| compound | symmetry | system | theory | remark | highest-frequency Γ mode without LO–TO splitting [1/cm] | experiment |
|---|---|---|---|---|---|---|
| Ge6S2SeTe3 | C2/m, monoclinic | - | PET-MAD-S 1.6 (machine-learned potential) | without LO-TO splitting | 175 | - |
| NbTaAl10 | P312 | - | PET-OMat-S (machine-learned potential) | without LO-TO splitting | 347 | - |
| InAg2BS4 | I-4, tetragonal | +1% (001) biaxial strain | r2SCAN+D3(BJ) | without LO-TO splitting | 606 | - |
| Lu3O4Br | P4/mmm, tetragonal | - | DFT (r2SCAN) | without LO-TO splitting | 573 | - |
| AgCu2Pt | I-4m2 | - | EAM (force field) | without LO-TO splitting | 225 | - |
| Sn2PtCdO6 | Cmmm, orthorhombic | pressurized to 6 GPa | DFT (r2SCAN) | without LO-TO splitting | 760 | - |
| GaMnV | I4mm, tetragonal | - | DFT (LDA) | without LO-TO splitting | 351 | - |
| Ba3GeO5 | P-43m, cubic | - | rigid-ion Morse (force field) | without LO-TO splitting | 877 | - |
| LaAuGa6 | P4/mmm | +1% biaxial strain in the (100) plane | PET-OMat-S (machine-learned potential) | without LO-TO splitting | 238 | - |
| HP1-SiS2 | P21/c | at 8 GPa | r2SCAN+D3(BJ) | without LO-TO splitting | 627 | SiS2 (bulk chain structure of edge-sharing tetrahedra, Ibam) at ambient pressure: highest zone-centre phonon 630 cm⁻¹ (Raman) |
| Na3TeF | Pm-3m, cubic | pressurized to 6 GPa | r2SCAN+D4 | without LO-TO splitting | 340 | - |
| Ir7Ti | Fm-3m, cubic | +2% biaxial (001) strain at constant perpendicular cell length | hybrid DFT (HSE06) | without LO-TO splitting | 197 | - |
| AlGaCuTi | Pmmm, orthorhombic | - | HSE12s | without LO-TO splitting | 361 | - |
| Ir2Sc3YMg4 | Amm2, orthorhombic | -1.5% (010) biaxial strain | PET-OMAD-S (machine-learned potential) | without LO-TO splitting | 261 | - |
| PbHg3S3Te | Pmn21, orthorhombic | - | PET-OMat-S+D3(BJ) (machine-learned potential) | without LO-TO splitting | 282 | - |
| ordered Zr0.5Hf0.5N | P-6m2, hexagonal | - | DFT (PBEsol) | without LO-TO splitting | 656 | - |